Calculated properties

half-Heusler PtMgSb in F4̄3m, no. 216, neutral Pt-site vacancy, cell size N_atoms = 24 / DFT (PBE) / mean outward displacement of first-shell atoms from the defect site: -0.028 Å / maximum host-atom displacement: 0.070 Å
(001) tetragonal ordered Sc₀.₅Al₀.₅N surface in I4₁/amd, no. 141, thickness t = 8.3 Å / MACE-MPA-0 (machine-learned potential) / surface energy γ: 1.36 J/m2
(001) rocksalt CsCl surface in Fm3̄m, no. 225, thickness t = 3.4 Å / DFT (PBE) / computed minimum direct band gap: 4.379 eV; vs experiment: bulk CsCl (Pm-3m): band gap 8.1 eV
triclinic GeSi₂ in P1̄, no. 2, neutral Si on the Ge site (next to 1 Ge and 3 Si), cell size N_atoms = 24 / HSE06@PBE / computed maximum gap around the Fermi energy: 1.106 eV / computed E_LUMO − E_HOMO: 1.106 eV
Cs4TlIn3I8 in P-3m1 / DFT (PBE) / polycrystalline transverse sound velocity: 1.012 km/s / elastic Debye temperature θ_D: 90.92 K
rhombohedral ordered Hf₀.₅Zr₀.₅NiSn in R3m, no. 160 / PET-OMat-S (machine-learned potential) (remark: without LO-TO splitting) / highest phonon wavenumber at q = 0 (without LO–TO splitting): 224 1/cm
CoNiSi4 in P4/mmm, neutral Ni vacancy, under -2% of biaxial strain in the (001) plane, 24-atom cell, from the pure elements / MACE-MPA-0 (machine-learned potential) / defect formation enthalpy ΔH_f: 2.50 eV
(112̄0) CoPdO₂ delafossite surface, thickness t = 7.0 Å / DFT (PBE) / WF: 4.48 eV; vs experiment: CoPdO2 (R-3m): work function 7.8 eV (single crystal, (0001) face, scanning tunnelling microscopy)
(010) orthorhombic AlMo₃ surface in Immm, no. 71, thickness t = 6.6 Å / DFT (PBE) / density of states within about 0.2 eV of the Fermi energy: 0.907 states/eV per atom
(010) orthorhombic HfSiO₄ surface in Cmmm, no. 65, thickness t = 9.7 Å / HSE06@PBE / E_vac − E_CBM: 4.98 eV
(110) tetragonal ordered Hf₁.₅Ti₀.₅CN surface in P4mm, no. 99, thickness t = 4.5 Å / vdW-DF-C09 (remark: doubtful: it includes the strain energy of another functional's geometry) / surface energy γ: 2.18 J/m2
cubic Ca₃CO in Pm3̄m, no. 221 / MACE-MPA-0 (machine-learned potential) / bulk modulus B: 45 GPa
orthorhombic BN in Fmm2, no. 42, 2D sheet, 5L / rev-vdW-DF2 (remark: doubtful) / distance between the outermost atomic planes: 13.27 Å
(112̄0) trigonal SnGe₂SeTe₂ surface in P3m1, no. 156, thickness t = 8.4 Å / DFT-LDA / computed minimum direct band gap: 0.729 eV
CuAu-ordered Ga2PAs in P-4m2 / DFT (PBEsol) / computed maximum gap around the Fermi energy: 1.046 eV / computed E_LUMO − E_HOMO: 1.046 eV; vs experiment: Ga2PAs (alloy, F-43m): band gap 2.0 eV (300 K)
TiVGe2 in Imm2, (100) surface, 6.4 Å film / DFT (PBE) (remark: doubtful: it includes the strain energy of another functional's geometry) / surface energy γ: 1.57 J/m2
(010) orthorhombic ordered Mg₀.₂₅Cd₀.₂₅Zn₀.₅O surface in Amm2, no. 38, thickness t = 7.9 Å / DFT (r2SCAN) / mean nearest-neighbour distance: 1.910 Å / film thickness (nucleus to nucleus): 6.915 Å / shortest nearest-neighbor distance: 1.867 Å
Nb2CP in P63/mmc, S substituting for P, 1 in 8 / PET-OMAD-S (machine-learned potential) / substitutional energy: -0.21 eV
θ-Al2O3 in C2/m, (100) surface, 5.8 Å film / HSE06@PBE / valence band maximum below the vacuum level: 8.34 eV
rhombohedral ordered Si₀.₅Ge₀.₂₅Sn₀.₂₅ in R3m, no. 160, Sn-site Bi, 1-in-7 replacement / LAK (remark: doubtful) / density of states within about 0.4 eV of the Fermi energy: 0.167 states/eV per atom
(010) orthorhombic Ta₃CN₂ surface in Amm2, no. 38, thickness t = 18.3 Å / DFT (PBEsol) / mean nearest-neighbour distance: 2.060 Å / film thickness (nucleus to nucleus): 17.32 Å / shortest nearest-neighbor distance: 1.968 Å
trigonal ordered Ge₀.₃₇₅Si₀.₆₂₅ in P3m1, no. 156, neutral Ge-site vacancy (site 2 of 3), 32-atom simulation cell, Si-rich chemical potentials / SevenNet-l3i5 (machine-learned potential) / defect formation enthalpy ΔH_f: 2.57 eV
(100) orthorhombic ScLa₃ surface in Imm2, no. 44, thickness t = 5.4 Å / DFT (r2SCAN) / WF: 2.81 eV
orthorhombic VSc₅ZrTe₂ in Amm2, no. 38 / DFT (PBE) (remark: doubtful: it includes the strain energy of another functional's geometry) / ΔE_mix vs. P6̄2m Zr₆VTe₂ and P6̄2m Sc₆VTe₂: -20.98 meV/atom
CdSe, (110) film, about 9 Å thick, with S for the outermost Se / PW91 / E_vac − E_CBM: 4.36 eV
orthorhombic AlSb in Cmcm, no. 63 / DFT-LDA / density of states within about 0.4 eV of the Fermi energy: 0.378 states/eV per atom
cubic ordered BeTe₀.₂₅Se₀.₇₅ in P4̄3m, no. 215 / DFT (PBEsol) / conduction-band effective mass: 0.31 m_e
PdPt3 in Pm-3m / LDA (VWN) / computed bandgap energy: 0.00 eV
GeSiN2O in P21, (001) surface, 9.6 Å film / DFT (PBEsol) / computed minimum direct band gap: 2.946 eV
VW3Ge2Si6 in C2/m, As substituting for Si (next to 1 Ge, 4 Si, 3 V and 2 W), 1 in 18 / DFT (PBE) / density of states within about 0.4 eV of the Fermi energy: 0.244 states/eV per atom
Zn4Sn2SiGeN8 in P1 / DFT-LDA (remark: doubtful: it includes the strain energy of another functional's geometry) / formation enthalpy: -0.55 eV atom⁻¹
monoclinic PtSnS₄ in P2/m, no. 10 / PBE+D3(BJ) / harmonic average of the effective mass of holes over crystal directions: 0.496 m_e / shear modulus (VRH average): 30.33 GPa / polycrystalline Young's modulus (Hill): 74.41 GPa / isotropic Poisson ratio (VRH): 0.227